compound; symmetry; system; theory; result; experimental value
BeGeN2; Pmc21; -; HSE06 hybrid DFT; calculated bandgap 4.9 eV; band gap 4.9 eV (powder, diffuse reflectance)
Li₂BaMo₂O₈; C2/c; temperature: 300; Boltzmann equation in the hybrid HSE06; "average lattice thermal conductivity at room temperature (HSE06) 1.73 W/m·K; HSE06 Boltzmann-transport lattice thermal conductivity κl along the poorest-conducting direction at room temperature 1.47 W/m·K; HSE06 Boltzmann-transport lattice thermal conductivity anisotropy (highest/lowest direction) at room temperature 1.46; HSE06 mean relative line width of the phonon modes at room temperature from the Peierls-Boltzmann equation 3.34 %; ratio of coherences' conductivity κC to total lattice thermal conductivity at room temperature (Boltzmann equation, HSE06) 16.51 %"; -
K₄Ga₃AlO₈; Pca2₁; temperature: 300; Boltzmann equation in r²SCAN; mean relative phonon linewidth at room temperature (r2SCAN) 5.9 %; -
CsGa₅Sb₆; Pnn2; -; r²SCAN+rVV10; volume 32 Å3/atom; -
CdAsP; I212121; temperature: 300; Boltzmann equation in r²SCAN; "directionally averaged lattice thermal conductivity κL at room temperature from the r2SCAN phonon BTE 4.22 W/m·K; 300 K lattice thermal conductivity (LTC) in the lowest-κ direction from r2SCAN Boltzmann transport calculations 3.14 W/m·K; lattice thermal conductivity anisotropy ratio κ_max/κ_min at room temperature (BTE, r2SCAN) 1.78; r2SCAN Boltzmann-equation mean phonon linewidth relative to frequency at room temperature 1.58 %; relative coherence contribution to the lattice thermal conductivity at room temperature (BTE, r2SCAN) 1.86 %"; -
TiReC₂; P6₃/mmc; -; DFT (PBEsol); ΔEf -0.3 eV/atom; -
La₂RhSi₃; P6/mmm; -; r2SCAN meta-GGA; CIELAB a* − b* -4.0; -
Ti₄TaN₅; P6₃/mmc; -; r2SCAN meta-GGA; volume 10 Å3/atom; -
mercury(II) metavanadate; C2/m; -; r²SCAN+U; "modulus of elasticity in shear 21 GPa; E-modulus 52 GPa"; -
SnGeTe2; Cm; -; r²SCAN+rVV10; "modulus of elasticity in shear 25 GPa; E-modulus 60 GPa"; -
B₂₂P₃S₄; P3̄m1; -; HSE06 hybrid DFT; calculated direct band gap 2.04 eV; -
Ba3NiO4; P42/mmc; -; r²SCAN+U; net spin moment 0.0 μ_B/atom; -
AlSi4C4N; Pmc21; -; HSE06 hybrid DFT; calculated bandgap 3.3 eV; -
ordered K₀.₅Na₀.₅O; P6₃/mmc; -; B3LYP; net spin moment 0.0 μ_B/atom; -
CsBeBr₃; R3m; -; r²SCAN+rVV10; ΔEf -1.5 eV/atom; -
Sb₂TeS₂; Pnma; -; HSE06 hybrid DFT; calculated direct band gap 1.84 eV; -